NbSeTe (No. 186) by DFT-LDA (remark: doubtful: it includes the strain energy of another functional's geometry) -> energy relative to the P-6m2 ordering with 35% unlike pairs -5.892 meV per atom
ordered AlAs0.5Sb0.5 (No. 123), at 2 GPa by r²SCAN -> lowest optical phonon frequency at Γ (imaginary shown as negative) -58.91 cm⁻¹
Ge5Si7 (No. 156) by GGA-PBE -> enthalpy of formation 0.04 eV per atom
Mg3ZnS4 (Pm-3m), -1.5% biaxial strain in the (001) plane by GGA-PBE -> computed smallest direct gap 0.367 eV
germanium telluride (No. 62) by rVV10 -> density 5.705 g/cm3, average distance from each atom to its closest neighbor 2.893 Å, unit-cell parameter a 12.32 Å, unit-cell edge length b 4.282 Å, lattice constant c 4.421 Å, shortest Ge–X distance (X any atom) 2.893 Å; vs lab value: GeTe (R3m): density 6.19 g/cm³ (298 K)
LuAlO3 (No. 164) by mBJ -> electron effective mass m* 0.46 m_e
nickeline (nickel arsenide) (No. 194), at 5 GPa by PET-OMat-S (machine-learned potential) -> atomic volume 13.9 Å^3/atom; vs lab value: NiAs (P63/mmc) at ambient pressure: volume 14.07 Å³/atom (diffraction)
CaF2-type nickel disilicide by GGA-PBE -> atomic volume 13.5 Å^3/atom; vs lab value: volume 13.17 Å³/atom (diffraction)
Mo3ReS8 (No. 44) by DFT-LDA -> atomic volume 16.7 Å^3/atom
platinum by r²SCAN -> mean density of states in a window of roughly ±0.2 eV centred on E_F 1.749 states/eV per atom, average Fermi velocity 4.361 10⁵ m/s, isotropic shear modulus μ (Hill approximation) 51.76 GPa, Young's modulus (Voigt–Reuss–Hill average) 146.0 GPa, second-order elastic constant C11 331.6 GPa, second-order elastic constant C12 243.6 GPa; vs lab value: shear modulus 60.9 GPa (fcc, 298 K, annealed), Young's modulus 170 GPa (fcc), C11 347 GPa (cubic, single crystal, 298 K), C12 245.8 GPa (single crystal, 300 K, inelastic X-ray scattering)
nickel by GGA-PBE -> elastic-constant Debye temperature T_D 484.4 K; vs lab value: Debye temperature 477 K (compiled low-temperature limit)
WZrS2Se2 (Pm) by GFN1-xTB (tight binding) (remark: doubtful: it relaxed to a cell whose proportions differ from the given one's by over 8%) -> mean density of states in a window of roughly ±0.4 eV centred on E_F 0.530 states/eV per atom, isotropic shear modulus μ (Hill approximation) 19.44 GPa, Young's modulus (Voigt–Reuss–Hill average) 51.84 GPa, Voigt-Reuss-Hill Poisson ratio ν_VRH 0.334
Sn2K2CS (No. 156) by DFT-LDA -> atomic volume 23.3 Å^3/atom
clausthalite (lead selenide) by GGA-PBE -> density 7.927 g/cm3, average distance from each atom to its closest neighbor 3.106 Å, unit-cell parameter a 6.213 Å, ⟨d⟩ from the Se site to its 6 NNs 3.106 Å; vs lab value: density 8.269 g/cm³ (clausthalite, X-ray), a = 6.117 Å (cubic)
HfNbSr2O6 (No. 123), at 8 GPa by GGA-PBEsol -> atomic volume 12.8 Å^3/atom
PtZrSn2S4Se4, freestanding sheet, +0.75% uniaxial strain in its plane, at right angles to a shortest lattice vector by r²SCAN -> IP 6.26 eV